Simulation summary

olivine cobalt(II) orthosilicate by PBE+D3 (remark: D3 may have made this false) => volume per atom 10.4 Å³ per atom [measured: volume 10.54 Å³/atom (diffraction)]
uranium tetraboride (UB4) (P4/mbm) by MS2 => volume per atom 9.6 Å³ per atom [measured: volume 9.97 Å³/atom (diffraction)]
TlTaS3 (Pnma) by RPBE (remark: it relaxed far from the starting structure) => volume per atom 30.8 Å³ per atom [measured: volume 22.97 Å³/atom (diffraction)]
chalcopyrite AGSe by r2SCAN+D4 => volume per atom 24.5 Å³ per atom [measured: volume 24.42 Å³/atom (diffraction)]
AuTeI (P21/c) by DFT-PBE => volume per atom 37.6 Å³ per atom [measured: volume 32.36 Å³/atom (diffraction)]
Ba2BiFeS5 (Pnma) by BLYP => volume per atom 29.6 Å³ per atom [measured: volume 26.52 Å³/atom (293 K, diffraction)]
Pb2(VO)3(SeO3)5 (Pnma) by HSE06+D3 => volume per atom 14.3 Å³ per atom [measured: volume 14.74 Å³/atom (293 K, diffraction)]
rock salt thorium mononitride by r2SCAN+rVV10 => volume per atom 17.1 Å³ per atom [measured: volume 17.01 Å³/atom (diffraction)]
monoclinic CuF2 (P21/c) by OFR2 => volume per atom 11.4 Å³ per atom [measured: volume 11.45 Å³/atom (diffraction)]
Ba2SmInTe5 (Cmc21) by r2SCAN+D4 => volume per atom 37.0 Å³ per atom [measured: volume 35.76 Å³/atom (153 K, diffraction)]
potassium magnesium carbonate (K2Mg(CO3)2) (R-3m) by revTPSS => volume per atom 12.3 Å³ per atom
tungsten tetraboride (WB4) (P63/mmc) by r2SCANh => volume per atom 8.2 Å³ per atom
CdSc2S4 (Fd-3m) by DFT-PBEsol => volume per atom 21.7 Å³ per atom
HoRh2 (Fd-3m) by revPBE+D3 => volume per atom 17.0 Å³ per atom [measured: volume 17.06 Å³/atom (diffraction)]
Ga4SnSe7 (Pc) by vdW-DF2 => volume per atom 30.3 Å³ per atom [measured: volume 26.25 Å³/atom (293 K, diffraction)]
copper iron selenide (CuFeSe2) (P-42m) by vdW-DF3-opt2 => volume per atom 20.2 Å³ per atom [measured: CuFeSe2 (P-42c): volume 21.12 Å³/atom (diffraction)]